Simulation summary

cristobalite-type BAsO4 by DFT-PBEsol (remark: without LO-TO splitting) → highest phonon wavenumber at q = 0 (without LO–TO splitting) 937 cm-1
α-Mg3Sb2, ε_[11-20] = -1%, uniaxial by DFT-r2SCAN (remark: without LO-TO splitting) → highest phonon wavenumber at q = 0 (without LO–TO splitting) 252 cm-1
ScInN2 (R3m), at 10 GPa by DFT-PBEsol (remark: without LO-TO splitting) → highest phonon wavenumber at q = 0 (without LO–TO splitting) 635 cm-1
Ga3NP2 (I-4m2), +0.75% biaxial strain in the (001) plane by DFT-PBEsol (remark: without LO-TO splitting) → highest phonon wavenumber at q = 0 (without LO–TO splitting) 472 cm-1
Ta3W3Al2 (R32) by DFT-r2SCAN (remark: without LO-TO splitting) → highest phonon wavenumber at q = 0 (without LO–TO splitting) 325 cm-1
rock-salt CaS, ε_biax = +0.8% in the (111) plane by DFT-PBEsol (remark: without LO-TO splitting) → highest phonon wavenumber at q = 0 (without LO–TO splitting) 227 cm-1 [experimental value: unstrained CaS (Fm-3m): highest zone-centre phonon = 229 cm⁻¹ (single crystal, infrared reflection)]
YScIn2N4 (I-4m2) by MACE-MPA-0 (machine-learned potential) (remark: without LO-TO splitting) → highest phonon wavenumber at q = 0 (without LO–TO splitting) 493 cm-1
Ti2RuCu (P4/mmm) by DFT (LDA) (remark: without LO-TO splitting) → highest phonon wavenumber at q = 0 (without LO–TO splitting) 328 cm-1
Ti3VCN3 (P4mm) by DFT-PBEsol (remark: without LO-TO splitting) → highest phonon wavenumber at q = 0 (without LO–TO splitting) 657 cm-1
NaGe2 (P-3m1) by DFT (LDA) (remark: without LO-TO splitting) → highest phonon wavenumber at q = 0 (without LO–TO splitting) 261 cm-1
NiAg2Al (F-43m) by EAM (force field) (remark: without LO-TO splitting) → highest phonon wavenumber at q = 0 (without LO–TO splitting) 212 cm-1
NaInO2 (R-3m), ε_[0001] = +0.5%, uniaxial by DFT-PBEsol (remark: without LO-TO splitting) → highest phonon wavenumber at q = 0 (without LO–TO splitting) 473 cm-1
4H-ZnS (P6_3mc) by PET-OMAD-S (machine-learned potential) (remark: without LO-TO splitting) → highest phonon wavenumber at q = 0 (without LO–TO splitting) 336 cm-1 [experimental value: ZnS (F-43m): highest zone-centre phonon = 276.9 cm⁻¹ (inelastic neutron scattering at room temperature)]
HfSiSe (P4/nmm) by DFT-PBEsol (remark: without LO-TO splitting) → highest phonon wavenumber at q = 0 (without LO–TO splitting) 335 cm-1
LaAl2Ga2 (P-3m1) by PET-OMat-S (machine-learned potential) (remark: without LO-TO splitting) → highest phonon wavenumber at q = 0 (without LO–TO splitting) 260 cm-1
TiWN (P3m1) by DFT-r2SCAN (remark: without LO-TO splitting) → highest phonon wavenumber at q = 0 (without LO–TO splitting) 597 cm-1
IrAgCu2 (I-4m2) by DFT-r2SCAN (remark: without LO-TO splitting) → highest phonon wavenumber at q = 0 (without LO–TO splitting) 216 cm-1
Ag2S (Pn-3m) by DFT-PBEsol (remark: without LO-TO splitting) → highest phonon wavenumber at q = 0 (without LO–TO splitting) 380 cm-1
Nb2BAs (P63/mmc) by DFT-PBEsol (remark: without LO-TO splitting) → highest phonon wavenumber at q = 0 (without LO–TO splitting) 623 cm-1
antifluorite Mg2Ge (Fm-3m) by SCAN (remark: without LO-TO splitting) → highest phonon wavenumber at q = 0 (without LO–TO splitting) 261 cm-1
RhCuAl2 (P4/mmm) by DFT-PBEsol (remark: without LO-TO splitting) → highest phonon wavenumber at q = 0 (without LO–TO splitting) 372 cm-1
hexagonal La2O3, 6 GPa by DFT-PBEsol (remark: without LO-TO splitting) → highest phonon wavenumber at q = 0 (without LO–TO splitting) 456 cm-1 [experimental value: La2O3 (P-3m1) at ambient pressure: highest zone-centre phonon = 408 cm⁻¹ (single crystal, Raman spectroscopy)]
ordered AlP0.5Sb0.5 (P3m1) by DFT-PBEsol (remark: without LO-TO splitting) → highest phonon wavenumber at q = 0 (without LO–TO splitting) 411 cm-1
rock-salt HfC (Fm-3m), +4.5% shear strain between [001] and [110] by DFT-r2SCAN (remark: without LO-TO splitting) → highest phonon wavenumber at q = 0 (without LO–TO splitting) 434 cm-1
rock-salt TaC (Fm-3m) by DFT-PBE (remark: without LO-TO splitting) → highest phonon wavenumber at q = 0 (without LO–TO splitting) 546 cm-1
Ga4PAsSb2 (I-42m) by PET-OMat-S+D3(BJ) (machine-learned potential) (remark: without LO-TO splitting) → highest phonon wavenumber at q = 0 (without LO–TO splitting) 324 cm-1
Ta3InC (Pm-3m) by DFT-PBEsol (remark: without LO-TO splitting) → highest phonon wavenumber at q = 0 (without LO–TO splitting) 663 cm-1
LiMgAs (F-43m), at 20 GPa by DFT-PBEsol (remark: without LO-TO splitting) → highest phonon wavenumber at q = 0 (without LO–TO splitting) 450 cm-1
rock-salt YS, 0.5 GPa by PET-OMAD-S (machine-learned potential) (remark: without LO-TO splitting) → highest phonon wavenumber at q = 0 (without LO–TO splitting) 298 cm-1
AgCuRu (P3m1) by DFT-r2SCAN (remark: without LO-TO splitting) → highest phonon wavenumber at q = 0 (without LO–TO splitting) 228 cm-1
ordered Sc0.5Al0.5N (R-3m), ε_biax = +0.8% in the (0001) plane by DFT-PBEsol (remark: without LO-TO splitting) → highest phonon wavenumber at q = 0 (without LO–TO splitting) 670 cm-1
RuCu2Al (Fm-3m) by MACE-MPA-0 (machine-learned potential) (remark: without LO-TO splitting) → highest phonon wavenumber at q = 0 (without LO–TO splitting) 268 cm-1